Calculated properties

1. scheelite-type SrZnF4, +1% biaxial strain in the (100) plane: r2SCAN volume 14.5 Å³ per atom [experiment: unstrained SrZnF4 (I41/a): volume 14.42 Å³/atom (diffraction)]
2. famatinite Cu3SbS4 [I-42m]: PBEsol volume 19.0 Å³ per atom [experiment: volume 19.49 Å³/atom (diffraction)]
3. BaCa2GaO4F [I4/mcm]: PET-OMat-S (machine-learned potential) volume 14.2 Å³ per atom
4. RhTeCl [No. 12]: r2SCAN+rVV10 volume 23.3 Å³ per atom
5. ZrTeSe4 [No. 12], -1.5% biaxial strain in the (100) plane: HSE06+D3 volume 26.5 Å³ per atom
6. AgAu2InBi2 [P-4m2]: SevenNet-0 (machine-learned potential) volume 26.6 Å³ per atom
7. TiFeCoGe [F-43m]: PBEsol volume 11.8 Å³ per atom
8. Bi2YS4Cl [No. 12], at 1.5 GPa: r2SCAN volume 23.9 Å³ per atom
9. YFeIn [C2/m], at 6 GPa: MACE-MPA-0 (machine-learned potential) volume 20.1 Å³ per atom
10. Pd5Ag2Cu2Sn3 [No. 44], -1.2% uniaxial strain along [001]: PET-OMat-S (machine-learned potential) volume 16.7 Å³ per atom
11. ThNI [No. 129]: rev-vdW-DF2 volume 25.9 Å³ per atom
12. BiSeBr [P3m1]: r2SCAN+D3(BJ) volume 31.7 Å³ per atom